First-principles data

| Crystal | Symmetry | Case | experiment | Functional | Volume [Å³ per atom] |
|---|---|---|---|---|---|
| C₁₈H₁₂N₂S₂ | C2, no. 5 | - | volume 11.02 Å³/atom (100 K, diffraction) | r²SCAN+D3(BJ) | 10.7 |
| AgAu5Cu | Imm2 | - | - | DFT (PBEsol) | 16.2 |
| cubic CaZrO3 | Pm-3m | - | volume 12.99 Å³/atom (diffraction) | AFQMC | 13.8 |
| SrCaPdNiAs4 | P1 | +1% uniaxial strain along [100] | - | DFT (PBEsol) | 20.0 |
| Bi₂GaS₄Cl | C2/m, no. 12 | under 1.5 GPa | - | HSE06 hybrid DFT | 22.7 |
| BaPbGe2O6 | Fm-3m | - | - | HSE06 hybrid DFT | 11.6 |
| Sc₃RuCoGa₄ intermetallic | P6̄, no. 174 | - | - | r2SCAN meta-GGA | 16.3 |
| La₂AsN | P4/mmm, no. 123 | - | - | SevenNet-0 (machine-learned potential) | 24.5 |
| BiS₂ (bismuth sulfide) | C2/m, no. 12 | uniaxial strain ε = +0.8% along [001] | - | rev-vdW-DF2 | 24.0 |
| Pt₂In intermetallic | P6₃/mmc, no. 194 | - | - | r2SCAN meta-GGA | 16.9 |
| half-Heusler ZrPdPb | F4̄3m, no. 216 | - | - | MACE-MPA-0 (machine-learned potential) | 22.7 |
| ordered Zr₀.₇₅Ti₀.₂₅Se₂ | Cmmm, no. 65 | - | - | r2SCAN meta-GGA | 25.8 |
| Rh₂BiAsS₂ | P2₁, no. 4 | - | - | HSE06 hybrid DFT | 17.7 |
| ordered PbMo₀.₅W₀.₅O₄ | I4̄, no. 82 | - | - | PET-MAD-S 1.6 (machine-learned potential) | 14.9 |
| Ca₂PdCuP₂ (calcium palladium copper phosphide) | P6̄m2, no. 187 | - | - | SCAN | 19.0 |
| CeNiAlGa₃ intermetallic | Cmcm, no. 63 | - | - | HSE06 hybrid DFT | 17.1 |
| LiSeAsS | Cm, no. 8 | +1% equibiaxial strain in (100) | - | HSE06 hybrid DFT | 20.7 |
| Au₃Ag₄Pd₂In₃ intermetallic | P3m1, no. 156 | - | - | HSE06 hybrid DFT | 18.5 |
| Ga₂Al₂N₃P | Cm, no. 8 | - | - | PET-OMAD-S (machine-learned potential) | 13.0 |
| Sn2Te3 | R-3m | -1.5% biaxial strain in the (0001) plane | - | DFT-LDA | 30.2 |
| Ba₂Bi₂O₇ (barium bismuth oxide) | C2/m, no. 12 | -1.2% equibiaxial strain in (010) | - | PET-MAD-S 1.6 (machine-learned potential) | 21.5 |
| CoIr₃Ge₂ (cobalt iridium germanide) | P6̄m2, no. 187 | - | - | PET-OMAD-S (machine-learned potential) | 13.5 |
| Rb₅CuBiAs (rubidium copper bismuth arsenide) | R3m, no. 160 | - | - | DFT (PBEsol) | 37.3 |
| cubic perovskite LaCuO₃ | - | under 8 GPa | LaCuO3 (P4/mmm) at ambient pressure: volume 11.59 Å³/atom (diffraction) | PET-OMat-S (machine-learned potential) | 11.1 |